Simulation summary

LaBi2FeO6 (No. 146), at 10 GPa; PBEsol; volume 13.3 Å³/atom
Ni2Al3 (P-3m1), on the lattice of Pt2Al3; PBE; lowest optical phonon at the zone centre (negative if imaginary) 140.2 cm⁻¹
TiNbGe2Si2 (C2), +1% uniaxial strain along [100]; PBE; density of states within about 0.2 eV of the Fermi level 0.277 states/eV per atom
tetragonal BaNi2As2 (No. 139), +1.5% uniaxial strain along [001]; PBEsol (remark: doubtful); lattice constant a 4.026 Å; vs observed: unstrained BaNi2As2 (I4/mmm): a = 4.144, c = 11.656 Å (single crystal, 250 K, single-crystal X-ray diffraction)
TaMo3 (No. 221); r2SCAN; density of states within about 0.2 eV of the Fermi level 1.414 states/eV per atom; mean Fermi velocity 3.384 10⁵ m/s
NbP (No. 187); r2SCAN; density of states within about 0.2 eV of the Fermi level 0.192 states/eV per atom; mean Fermi velocity 3.555 10⁵ m/s
In3AlP2As2 (No. 25), -1.5% biaxial strain in the (001) plane; PBE; longest distance from In to its first shell of neighbours 2.640 Å; strain normal to the (001) plane 1.542 %
AgAu2Sn (Pmm2), +1.2% uniaxial strain along [010]; r2SCAN; longest distance from Ag to its first shell of neighbours 3.031 Å; mean transverse strain -0.469 %
CaCo2O4 (No. 63), -2.25% biaxial strain in the (001) plane; LDA; lattice constant a 2.831 Å; lattice constant b 9.119 Å; lattice constant c 9.550 Å; density 5.979 g/cm³; mean distance to the nearest neighbour 1.916 Å; shortest distance from Co to its first shell of neighbours 1.850 Å
PbH4 (No. 63), on the lattice of SnH4; r²SCAN+rVV10; density of states within about 0.2 eV of the Fermi level 0.142 states/eV per atom
hcp Fe; PBEsol; bulk modulus 325 GPa; vs observed: Fe (bcc, Im-3m): bulk modulus = 172 GPa
AgGaS2 (No. 40); PBE+D3; volume 21.7 Å³/atom; vs observed: AgGaS2 (I-42d): volume = 21.30 Å³/atom (diffraction)
Tl2SnCl6 (No. 225), -3.6% biaxial strain in the (001) plane; PBEsol; theoretical band gap 1.99 eV
ZrCl (No. 186); PBE+D3(BJ); formation energy -0.93 eV/atom; vs observed: ZrCl (R-3m): formation enthalpy = -1.37 eV/atom (single crystal, 298.15 K)
AuCdSn2 (No. 187), +2.4% uniaxial strain along [11-20]; PBE; volume 25.9 Å³/atom
GePb3 (No. 115); PBE; volume 38.5 Å³/atom
CsLiCrO4 (No. 216), +3% biaxial strain in the (111) plane; PET-MAD-S 1.6 (machine-learned potential) (remark: without LO-TO splitting); highest zone-center phonon frequency 925 cm-1
GeSb2S4 (No. 160), -0.5% uniaxial strain along [0001]; r²SCAN+rVV10 (remark: doubtful: the gap is so narrow that the bands may be inverted); hole mass (harmonic mean over directions) 1.441 m_e
TaNbO5 (No. 6), +3% biaxial strain in the (001) plane, other dimensions held; PBEsol; mean in-plane stress, positive in tension 14.71 GPa
L12 TaIr3 (No. 221); PBE; bulk modulus 330 GPa
SiO2 (No. 74), +1.6% biaxial strain in the (100) plane, other dimensions held; Tersoff (force field); energy relative to the unstrained cell 5.693 meV/atom; mean in-plane stress, positive in tension 2.837 GPa
GeSi2O6 (No. 21); vdW-DF-cx; theoretical smallest direct gap 4.771 eV
LuScO3 (P2/m); r2SCAN; theoretical smallest direct gap 4.584 eV
SnGeS2, two-dimensional (2D) nanosheet, +1.5% uniaxial strain in its plane, at right angles to a shortest lattice vector; LDA; ionization energy 5.13 eV